{"compound": "magnesium germanium nitride", "space_group": "R3m, rhombohedral", "method": "GGA-PBEsol", "GH [GPa]": 69.66, "VRH Young's modulus [GPa]": 178.8, "elastic stiffness constant C11 [GPa]": 259.6, "elastic stiffness constant C12 [GPa]": 92.57, "elastic stiffness constant C13 [GPa]": 58.99}
{"compound": "tantala (010) surface", "space_group": "Pmmn, orthorhombic", "system": "6.5 Å thick", "method": "GGA-PBE", "calculated smallest direct gap [eV]": 2.983, "experiment": "bulk Ta2O5 (Amm2): band gap = 4.0 eV (powder, diffuse reflectance)"}
{"compound": "Mg3CuO4", "space_group": "Pm-3m", "system": "neutral Cu vacancy, 32-atom cell", "method": "DFT-LDA", "density of states within about 0.4 eV of the Fermi energy [states/eV per atom]": 0.154}
{"compound": "ordered Ga₀.₄Al₀.₆P₀.₆As₀.₄ (100) surface", "space_group": "Imm2, orthorhombic", "system": "7.9 Å thick", "method": "DFT-LDA", "E_vac − E_VBM [eV]": 5.55}
{"compound": "BiSnSbTe₄", "system": "As_Te defect (next to 3 Bi and 3 Sn) in a sheet, site fraction 1/16", "method": "PW91", "remark": "doubtful", "total spin moment ms of the cell [μ_B]": 0.171, "largest single-site spin moment (m_max) [μ_B]": 0.013}
{"compound": "AlYIn₂N₄", "space_group": "Pm, monoclinic", "system": "Cd_Y defect, site fraction 1/4", "method": "GGA-PBEsol", "unit cell dimension a [angstrom]": 5.444, "lattice parameter b [angstrom]": 3.434, "lattice parameter c [angstrom]": 6.162, "mean dopant–neighbour distance over the 4 closest atoms [angstrom]": 2.274, "relative change in volume per atom [%]": -0.831}
{"compound": "Heusler TiCo2Sn", "space_group": "Fm-3m", "method": "r2SCAN meta-GGA", "density of states within about 0.4 eV of the Fermi energy [states/eV per atom]": 0.217, "largest single-site spin moment (m_max) [μ_B]": 1.204, "experiment": "ordered moment = 1.03 μB (for Co, Moment per Co)"}
{"compound": "hcp palladium (101̄0) surface", "space_group": "P6₃/mmc, hexagonal", "system": "14.1 Å thick", "method": "GGA-PBEsol", "average distance from each atom to its closest neighbor [angstrom]": 2.695, "film thickness measured between the outermost atomic centers [angstrom]": 12.22, "shortest interatomic distance d_min [angstrom]": 2.676}